When KAgTiF6 (space group P312, trigonal) is calculated with DFT-LDA, the mean atomic volume is 16 A^3/atom.
We ran HSE06 hybrid DFT on GaAl4P5 (space group I-4, tetragonal) and found that its theoretical energy gap is 2.3 eV.
We ran r2SCAN+rVV10 on Ga5In3N8 (space group P3m1) and found that its mean atomic volume is 13 A^3/atom.
When ScLuO3 (space group P-6m2, hexagonal) is calculated with r2SCAN+D3(BJ), the effective mass of electrons is 0.47 m0.
We ran r2SCAN+D3(BJ) on PF3 (trifluorophosphine) (space group Ama2, orthorhombic) (remark: without LO-TO splitting) and found that its highest Γ-point phonon frequency is 844 cm-1.
When Zn2SSe (space group I-42d, tetragonal) ((110) biaxial strain, ε = -1%) is calculated with DFT-LDA, the theoretical energy gap is 1.4 eV.
When Hf3Pd (space group P4/mmm, tetragonal) is calculated with DFT-LDA, the heat of formation is -0.4 eV/atom.
We ran LAK on D022-Mn3Ga (space group I4/mmm) and found that its total magnetic moment per atom is 0.6 Bohr magnetons per atom. Experimentally, it has a saturation moment per atom of 0.1 μB (D0_22).
When FePdCu2 (space group P4mm, tetragonal) (uniaxial strain ε = +2% along [100]) is calculated with MGGAC, the density of states within about 0.2 eV of the Fermi energy is 0.515 states/eV per atom, the Fermi velocity averaged over the Fermi surface is 4.733 10⁵ m/s, the spin polarization near EF is -47.50 % and the largest atomic spin magnetic moment is 3.204 Bohr magnetons.
We ran HSE06 hybrid DFT on ScAg3As2O8 (space group C2/m) (at 6 GPa) (remark: doubtful: two programs disagree under PBEsol) and found that its theoretical energy gap is 2.7 eV.
When B2 LaCd is calculated with MACE-MPA-0 (machine-learned potential) (remark: without LO-TO splitting), the highest Γ-point phonon frequency is 102 cm-1.
When CdAl2S4 (space group R-3m) (on the lattice of MgAl2S4) is calculated with DD-r2SCANH, the theoretical energy gap is 3.0 eV. In experiments on unstrained CdAl2S4 (I-4), the band gap is 3.82 eV (single crystal, 295 K, transmittance and reflectance).
When CaAlGa3O7 (space group P1, triclinic) is calculated with DD-RSH-CAM, the theoretical energy gap is 7.0 eV.
When SrIr2Si2 (space group I4/mmm, tetragonal) is calculated with TPSS, the heat of formation is -0.8 eV/atom.
When CaIn2PbI6 (space group R3) is calculated with DD-r2SCANH, the theoretical energy gap is 3.9 eV.
When ZrPbO4 (space group I4_1md, tetragonal) is calculated with MACE-MPA-0 (machine-learned potential), the lowest zone-centre optic mode frequency (negative when imaginary) is 59.10 cm-1.
We ran HSE06 hybrid DFT on CuAl2-type iron digermanide (at a pressure of 9 GPa) and found that its theoretical energy gap is 0.0 eV. As measured, FeGe2 (I4/mcm) at ambient pressure has a band gap of 0 eV (metallic, no gap).
When YCo2P2 (space group I4/mmm, tetragonal) is calculated with HSE06 hybrid DFT (remark: without LO-TO splitting), the highest Γ-point phonon frequency is 402 cm-1.
When WNb2 (space group P-1, triclinic) is calculated with MACE-MPA-0 (machine-learned potential), the mean atomic volume is 17 A^3/atom.
When FePb2 (space group P4_2/mnm, tetragonal) is calculated with LAK (remark: not the ground state), the total magnetic moment per atom is 0.9 Bohr magnetons per atom.
When Mo2Pt3Ag3 (space group Amm2, orthorhombic) is calculated with BLYP, the density of states within about 0.2 eV of the Fermi energy is 1.102 states/eV per atom.
We ran HSE06 hybrid DFT on Sr2AlAsO6 (space group Fm-3m) and found that its theoretical energy gap is 3.4 eV.
When SrNiSi (space group P4/nmm) is calculated with r2SCAN meta-GGA, the density of states within about 0.4 eV of the Fermi energy is 0.645 states/eV per atom and the maximum zone-centre phonon frequency ω_max of the modelled cell is 360.4 cm-1.
We ran r2SCAN meta-GGA on TiNi4Au (space group F-43m, cubic) and found that its heat of formation is -0.3 eV/atom.